DFT results

| Crystal | Space group | Case | Method | Result | measured |
|---|---|---|---|---|---|
| KSbF₆ | P3̄1c | - | DFT-HSE06 | computed smallest direct band-gap energy E_g,dir 7.95 eV | - |
| Li2CdSn | F-43m | - | DFT-r2SCAN | mean atomic volume 19.4 Å3/atom | - |
| C₂N₄Se₂ | C2/m | - | r2SCAN+D4 | magnetization M 0.00 μB per atom | - |
| RbLi₂TaO₄ | Ama2 | - | DFT-r2SCAN | computed electronic band gap 4.87 eV | - |
| TiNi₂Be₃ | P6/mmm | - | DFT-r2SCAN | mass density 5.17 g/cc; cohesive energy per atom 4.64 eV per atom; DOS at E_F 0.50 per eV per atom | - |
| Ru₂BeSi | Fm3̄m | - | DFT-r2SCAN | enthalpy of formation -0.56 eV per atom | - |
| PdAu₂Cl₄ | C2/m | - | r2SCAN+rVV10 | mean atomic volume 23.3 Å3/atom | - |
| Na₃ThCl₇ | P6₃mc | compare: mixture | DFT-PBE | equilibrium volume V_0 (GGA-PBE) 27.02 Å3/atom; energy of formation calculated with the PBE functional -1.989 eV per atom | - |
| MgHg | P6₃/mmc | - | DFT-r2SCAN | mean atomic volume 21.9 Å3/atom | MgHg (Pm-3m): volume = 20.35 Å³/atom (diffraction) |
| Pb₂MnO₄ | Fmm2 | - | r2SCAN+rVV10 | mass density 9.59 g/cc; ΔE vs. competing phases 78 meV/atom; cohesive energy per atom 4.58 eV per atom | - |
| CaLaCoAlO₆ | R3 | - | r2SCAN+U | computed smallest direct band-gap energy E_g,dir 1.47 eV | - |
| β′-MoO₃ | - | - | r2SCAN+U | computed electronic band gap 2.03 eV | MoO3 (orthorhombic layer structure, Pbnm, Pnma): band gap = 3.05 eV (298 K) |